DFT results

| formula | space group | system | functional | result | experiment |
|---|---|---|---|---|---|
| NaV3Se4 | C2/m | - | r²SCAN+rVV10 | E$_f$ -1.07 eV/atom | - |
| alpha-PbO2-type SnO2 | Pbcn | - | hybrid DFT (HSE06) | calculated band gap 3.13 eV | SnO2 (Pbcn): band gap 3.74 eV (film, optical transmission) |
| Cs2GeF6 | Fm-3m | - | hybrid DFT (HSE06) | calculated minimum vertical gap between the valence and conduction bands 8.74 eV | - |
| NaMnFeAs$_2$ | P4$_2$/mmc | element: Na | a learned potential, harmonic, on a structure that the potential relaxed and DFT didn't | lowest Γ-point optical phonon frequency from a machine-learned potential (negative if imaginary) 27 1/cm; ω$_{max}$(Γ) (MLIP, no LO-TO splitting) 276 1/cm; minimum phonon frequency over cell-doubling q-points with a machine-learned interatomic potential (negative values denote imaginary frequencies) 18 1/cm; largest imaginary phonon frequency from a machine-learning potential (given as negative, 0 if none) 0 1/cm; phonon ω$_{max}$ (MLIP) 285 1/cm; MLIP-predicted mean phonon wavenumber 161 1/cm | - |
| CuRuO$_3$ | C2 | - | r²SCAN linear response, mean field | mean-field Néel temperature T_N from linear-response theory 324 K | - |
| CaBeH$_4$ | Cmcm | - | DFT (r2SCAN) | total magnetic moment per atom 0.00 μB per atom | - |
| AlOCl | Pmmn | - | hybrid DFT (HSE06) | E$_f$ -2.49 eV/atom | formation enthalpy -794.8 kJ/mol, or -2.746 eV/atom (powder, 298 K, solution calorimetry) |
| tuite (Ca$_3$(PO$_4$)$_2$) | - | - | r²SCANh | E$_f$ -3.15 eV/atom | Ca3(PO4)2 (beta, R3c): formation enthalpy -4120.8 kJ/mol (298.15 K) |